Computed values

rhombohedral InP (indium phosphide) (R-3m, #166) by PBE+D3(BJ) => elastic constant C33 140.1 GPa, elastic constant C44 24.84 GPa
hexagonal WS3 (tungsten trisulfide) (P6/mmm, #191) by SCAN (remark: doubtful: it includes the strain energy of another functional's geometry) => energy of formation -0.01 eV/atom
tetragonal V2HfCN2 (I4/mmm, #139) by PBEsol => volume 9.8 Å³/atom
cubic Li3Ga (Fm-3m, #225), uniaxially strained by -1% along [111] by PBE => density of states within about 0.2 eV of the Fermi level 0.399 states/eV per atom, mean Fermi velocity 8.089 10⁵ m/s, energy relative to the unstrained cell 0.295 meV/atom, uniaxial stress, positive in tension -0.644 GPa
fcc ruthenium by rev-vdW-DF2 => density of states within about 0.2 eV of the Fermi level 1.080 states/eV per atom, mean Fermi velocity 6.825 10⁵ m/s, shear modulus (Hill average) 187.8 GPa, Young's modulus (Hill average) 472.8 GPa, elastic constant C11 491.8 GPa, elastic constant C12 243.7 GPa; vs measured: Ru (P63/mmc): Young's modulus = 414 GPa (annealed); Ru (hcp, P63/mmc): shear modulus = 173 GPa
Mg2SSe (R-3m), -2.4% biaxial strain in the (11-20) plane by PET-OMat-S (machine-learned potential) => lowest optical phonon at the zone centre (negative if imaginary) 131.6 cm⁻¹
VNbN2 (P-6m2) by PBE => volume 9.7 Å³/atom
triclinic Al5InAs3P3 (P1, #1), uniaxially strained by +3.6% along [100] by GFN1-xTB (tight binding) => energy relative to the unstrained cell 6.988 meV/atom, uniaxial stress, positive in tension 2.848 GPa
NaGaSSe, freestanding sheet by PBE (remark: doubtful) => work function 7.37 eV
WVN2 (P63/mmc), +3.6% uniaxial strain along [11-20] by PBE => lattice constant a 2.809 Å, lattice constant c 11.08 Å, density 11.30 g/cm³, mean distance to the nearest neighbour 2.100 Å, shortest distance from N to its first shell of neighbours 2.070 Å, longest distance from N to its first shell of neighbours 2.205 Å
La2RuCuSb4 (P-4m2) by PET-OMat-S (machine-learned potential) => lowest optical phonon at the zone centre (negative if imaginary) 26.82 cm⁻¹
A-lanthana, uniaxially strained by -2% along [0001] by PBE (remark: doubtful) => hole mass (harmonic mean over directions) 1.855 m_e
hexagonal Ni2In (P6_3/mmc, #194) by optB88-vdW => volume 14.2 Å³/atom; vs measured: volume = 13.56 Å³/atom (diffraction)
tetragonal BaCaPd4Bi4 (I4/mmm, #139) by PBEsol => volume 25.6 Å³/atom
hexagonal LaRu3Si2 (P6/mmm, #191) by PBE => volume 16.9 Å³/atom; vs measured: LaRu3Si2 (P63/m): volume = 16.55 Å³/atom (diffraction)
tetragonal V2O5 (vanadium(V) oxide) (I4/mmm, #139), pressure: 12 GPa by PBE => density of states within about 0.2 eV of the Fermi level 0.274 states/eV per atom
cubic HfPtSi (F-43m, #216) by PBE => elastic constant C44 80.82 GPa, Poisson's ratio (Hill average) 0.322, longitudinal speed of sound in a polycrystal 4.615 km/s, transverse speed of sound in a polycrystal 2.364 km/s, elastic Debye temperature 296.1 K
W (tungsten) by r2SCAN+rVV10 => elastic constant C44 155.8 GPa; vs measured: C44 = 153 GPa (single crystal)
cubic Be4ReGa (F-43m, #216), uniaxially strained by +3% along [111] by PBEsol => volume 9.8 Å³/atom
cubic tungsten(VI) oxide, (110) in-plane biaxial strain of -3% by PET-OMAD-S (machine-learned potential) => volume 13.3 Å³/atom; vs measured: unstrained WO3 (P21/c): volume = 13.22 Å³/atom (diffraction)
tetragonal Al2AsP (P-4m2, #115) by PBE => lowest optical phonon at the zone centre (negative if imaginary) 120.7 cm⁻¹, mean electronic relative permittivity 8.799, long-wavelength refractive index (mean over directions) 2.966
orthorhombic PbTiO2S (Pmm2, #25) by PBEsol => theoretical band gap 0.54 eV
BaNi2Hf2O8 (R-3) by PBE+U => net moment 0.00 μB/atom
KAlHf2O6 (Fm-3m) by PBE => Poisson's ratio (Hill average) 0.297, longitudinal speed of sound in a polycrystal 6.256 km/s, transverse speed of sound in a polycrystal 3.358 km/s, elastic Debye temperature 462.7 K